First-principles data

Task: estimate the PBEsol+SOC result for Sn incorporated on the Ta sublattice (Sn(Ta)) in orthorhombic lanthanum tantalate (substitution level 1/4).
Answer: net spin magnetic moment per cell 0.997 μ_B, largest atomic spin magnetic moment 0.502 μ_B and largest absolute orbital contribution to an atom's magnetic moment 0.004 μ_B

Task: estimate the PET-MAD-S 1.6+D3(BJ) (machine-learned potential) result for neutral interstitial Sb (Sb(i)) in Bi5SbTe9 in #156 (vs. pure elements, 45 atoms/cell).
Answer: formation energy 1.6 eV

Q: What does HISS give for a (110)-oriented surface of Rb2PdF3Br in #38 (9.0-Å-thick slab) (remark: doubtful: the cells may differ in a second way, such as a distortion that only some of them made, so their differences needn't come from the stated change)?
A: The calculated minimum direct band gap is 3.999 eV.

Task: estimate the r2SCAN result for a (001)-oriented surface of AgSn2Bi in #63 (4.3-Å-thick slab).
Answer: calculated energy band gap 0.0 eV

Task: estimate the r2SCAN result for In incorporated on the Zn sublattice (In(Zn)) in Ta2MoZn in #123 (substitution level 1/8).
Answer: substitutional energy 0.5 eV

Task: estimate the r2SCAN result for Zr incorporated on the Ti sublattice (Zr(Ti)) (13-fold site) in Ti4Rh3Co in #123 (substitution level 1/16).
Answer: DOS within ~0.4 eV of E_F 0.951 states/eV per atom, spin polarization near the Fermi level 12.15 % and largest atomic spin magnetic moment 1.454 μ_B

Task: estimate the HISS+SOC result for a (010)-oriented surface of Rb4Au2O in #12 (10.8-Å-thick slab).
Answer: electron affinity (EA) 1.7 eV

Task: estimate the PBEsol result for Ni2CuAl3 in P4/mmm.
Answer: bulk modulus B_0 159 GPa

Task: estimate the LDA result for a (110)-oriented surface of Ti2ZnAl in #123 (5.9-Å-thick slab).
Answer: DOS within ~0.2 eV of E_F 1.345 states/eV per atom

Task: estimate the MACE-MPA-0 (machine-learned potential) result for Sr substituting for Na (site 3 of 3) in Na5NpO6 in C2/m (1 in 15).
Answer: substitutional energy -2.6 eV

Q: What does SCAN+rVV10 give for a (100)-oriented surface of Pb2CdS3 in #44 (6.3-Å-thick slab) (remark: doubtful: it includes the strain energy of another functional's geometry)?
A: The surface energy per unit area is 0.7 J m-2.

Q: What does LDA give for InGeGaTe3 in #42?
A: The average volume per atom is 26 Å3/atom.

Task: estimate the PET-OMat-S (machine-learned potential) result for Pb incorporated on the Sb sublattice (Pb(Sb)) in Na2ScSbTe4 in #10 (substitution level 1/4).
Answer: substitutional energy -0.3 eV

Task: estimate the PET-OMAD-S (machine-learned potential) result for a neutral vacant C site (Va(C)) (next to 1 Ta and 5 Ti) in TaTi4C5 in #87 (vs. pure elements, 30 atoms/cell).
Answer: formation energy 0.9 eV

Task: estimate the PBEsol result for the (100) surface of GdIr2Si2 in I4/mmm (4.0 Å film) (remark: not the ground state).
Answer: net magnetization 1.4 μB/atom

Q: What does PBEsol give for CsH2N in #11?
A: The ΔE_f is -0.4 eV atom⁻¹.
Experiment gives CsH2N (P4/nmm) a formation enthalpy of -118.4 kJ/mol (powder, 298.15 K, National Bureau of Standards selected thermochemical value).